Simulation summary

Formula & Symmetry & Case & Method & Remark & Result & experiment \\
\hline
CdBiO$_{2}$Cl & P2$_{1}$/m, monoclinic & - & PBE+D3(BJ) & - & cell length a 6.092 Å; lattice constant b 4.198 Å; c 7.605 Å; ρ$_{calc}$ 6.759 g/cm³; average nearest-neighbor distance 2.260 Å; lattice parameter β (conventional cell) 100.8 deg & a = 7.588, b = 4.14, c = 6.059 Å (293 K, powder X-ray diffraction, on the paper's own axes) \\
ordered Ge$_{0.5}$Si$_{0.5}$O$_{2}$ & C222$_{1}$, orthorhombic & - & SevenNet-l3i5 (machine-learned potential) & - & average volume per atom 15.4 Å³/atom & - \\
Ba2SrTi3O9 & P4mm & +1.2% biaxial strain in the (001) plane & PBEsol & - & cell length a 3.992 Å; c 11.87 Å; ρ$_{calc}$ 5.705 g/cm³; average nearest-neighbor distance 2.100 Å; shortest Ti nearest-neighbour distance 1.834 Å; longest Ti bond length in the first coordination shell 2.129 Å & - \\
AlBN$_{2}$ & P$\bar{4}$m2, tetragonal & biaxially strained by -3.6% in the (001) plane & r2SCAN & - & computed direct band gap 3.953 eV & - \\
cubic strontium tin oxide & - & - & HSE06 & - & computed energy gap 3.05 eV & SrSnO3 (Pnma): band gap 4.16 eV \\
GaHg & P2$_{1}$3, cubic & uniaxial strain ∥ [001]: -1% & PET-OMAD-S (machine-learned potential) & - & average volume per atom 21.6 Å³/atom & - \\
MoCrS4 & P-6m2 & +1.2% biaxial strain in the (0001) plane & r²SCAN+rVV10 & - & average volume per atom 17.5 Å³/atom & - \\
1T-PtS2 & P-3m1 & - & LDA & doubtful: it relaxed to a cell whose proportions differ from the given one's by over 8%; without LO-TO splitting & highest-frequency Γ mode without LO–TO splitting 349 cm-1 & PtS2 (P-3m1): highest zone-centre phonon 343 cm⁻¹ (film, Raman) \\
FePt$_{6}$Si & P4/mmm, tetragonal & - & PBEsol & - & heat of formation -0.28 eV per atom & - \\
CrFeAs$_{2}$ & P$\bar{3}$m1, trigonal & - & r2SCAN & - & D(E) averaged from about 0.2 eV below to about 0.2 eV above E$_{F}$ 1.015 states/eV per atom; average Fermi velocity 2.736 10⁵ m/s; spin polarisation near the Fermi level -44.61 %; maximum local spin moment 3.023 μB & - \\
KMnV$_{2}$O$_{7}$ & P2/c, monoclinic & - & PBE+U & - & cell length a 8.192 Å; lattice constant b 5.067 Å; c 6.994 Å; lattice parameter β (conventional cell) 101.0 deg & - \\
bismuth sulphide (Bi$_{2}$S$_{3}$) & - & freestanding sheet, lattice parameters set to Bi$_{2}$Se$_{3}$ values & LDA & - & ionisation energy 6.56 eV & - \\
InAlO$_{3}$ & R3m, rhombohedral & - & PBEsol & - & electron effective mass m* 0.25 m₀ & - \\
CaCd$_{2}$P$_{2}$ & P$\bar{3}$m1, trigonal & uniaxial strain ∥ [11$\bar{2}$0]: -1.6% & PBEsol & doubtful & total (electronic + ionic) dielectric constant 21.7 & - \\
ordered Hg$_{0.5}$Zn$_{0.5}$Se & P3m1, trigonal & - & vdW-DF-cx & - & heat of formation -0.40 eV per atom & - \\
HfTlAlP$_{2}$ & P$\bar{4}$m2, tetragonal & - & PBEsol & - & D(E) averaged from about 0.2 eV below to about 0.2 eV above E$_{F}$ 0.747 states/eV per atom; stiffness matrix element C11 40.36 GPa; stiffness matrix element C12 47.76 GPa; stiffness matrix element C13 17.73 GPa; stiffness matrix element C33 47.50 GPa; stiffness matrix element C44 -0.89 GPa & - \\
Lu$_{6}$ZnInC$_{2}$ & P4/mmm, tetragonal & - & PBEsol+D3 & - & D(E) averaged from about 0.2 eV below to about 0.2 eV above E$_{F}$ 0.701 states/eV per atom & - \\
I-aurous bromide & - & applied [001]–[100] shear of +1.2% & r²SCAN+D3(BJ) & - & electron effective mass m* 0.20 m₀ & - \\
ordered InP$_{0.5}$Sb$_{0.5}$ & P$\bar{4}$m2, tetragonal & - & PET-OMAD-S (machine-learned potential) & - & stiffness matrix element C44 29.07 GPa; Poisson's ratio (Hill) 0.305; Vickers hardness H$_{V}$ from an empirical formula 3.469 GPa; longitudinal sound velocity v$_{l}$ (polycrystalline) 3.913 km/s; transverse wave speed c$_{T}$ in a polycrystalline solid 2.074 km/s; θ$_{D}$ from elastic constants 222.8 K & - \\
SbCl3 & R-3 & at 1 GPa & LDA & - & computed energy gap 2.63 eV & - \\
Zr$_{3}$Si$_{3}$N$_{8}$ & P$\bar{6}$, hexagonal & - & PBEsol & - & Hill-averaged shear modulus G$_{H}$ 30.04 GPa; Hill Young's modulus E$_{H}$ 83.43 GPa; stiffness matrix element C11 159.6 GPa; stiffness matrix element C12 121.1 GPa; stiffness matrix element C13 69.29 GPa & - \\
Zn3STe2 & C222 & +2.4% biaxial strain in the (001) plane & HSE06@PBE & - & computed direct band gap 1.918 eV & - \\
V$_{4}$AlC$_{3}$ MAX phase & - & - & PBE & - & cell length a 2.922 Å; c 22.79 Å & a = 2.93, c = 22.74 Å \\
Hf$_{4}$CN$_{3}$ & Cmmm, orthorhombic & uniaxial strain ∥ [100]: +1.5% & PET-MAD-S 1.6 (machine-learned potential) & - & average volume per atom 12.0 Å³/atom & - \\